## Cs2TiSe3 (Cmcm), +2% biaxial strain in the (010) plane
r2SCAN meta-GGA results
cell volume per atom: 36.3 Å³/atom

## HgI2 (Cmc21)
MACE-MPA-0+D3(BJ) (machine-learned potential) results
cell volume per atom: 38.8 Å³/atom
measured: volume 40.75 Å³/atom (diffraction)

## W2RuCuAl8 (P312)
MACE-MPA-0 (machine-learned potential) results
cell volume per atom: 14.8 Å³/atom

## Ac2SeSBr2 (P-4m2)
r2SCAN meta-GGA results
cell volume per atom: 33.3 Å³/atom